Compound & Symmetry & Case & Theory & Result & experiment \\
\hline
YAg2 & I4/mmm & - & RPBE & ΔE$_f$ -0.33 eV atom⁻¹ & formation enthalpy = -79.8 kJ/mol (high-temperature direct synthesis calorimetry) \\
Al$_2$Co$_3$Si$_3$O$_{12}$ garnet & - & - & DFT (PBE) & Co spin moment 2.55 μ_B & - \\
silver orthoperiodate (Ag$_5$IO$_6$) & R$\bar{3}$c, no. 167 & - & revPBE & a-axis length 6.106 angstrom; c-axis lattice parameter 33.163 angstrom & a = 5.937, c = 32.147 Å (diffraction) \\
bismuth orthosilicate (Bi$_4$Si$_3$O$_{12}$) & I$\bar{4}$3d, no. 220 & - & HSE06+D3 & ΔE$_f$ -2.09 eV atom⁻¹ & - \\
half-Heusler BiPdEr & - & - & BLYP & atomic volume 26.3 A^3/atom & - \\
calcium tungstate (CaWO$_4$) & I4$_1$/a, no. 88 & based on the r2SCAN crystal structure & HISS & calculated direct band gap 6.48 eV & - \\
zincblende zinc selenide & - & based on the r2SCAN crystal structure & r2SCAN with independent particles and G0W0's gap, at 589 nm & refr. index 2.54; birefringence 0.000 & refractive index = 2.66 (zincblende, wavelength within 546-633 nm) \\
AlB2-type hafnium diboride & P6/mmm, no. 191 & - & r2SCAN-L & ΔE$_f$ -0.98 eV atom⁻¹ & formation enthalpy = -336.1 kJ/mol (298 K) \\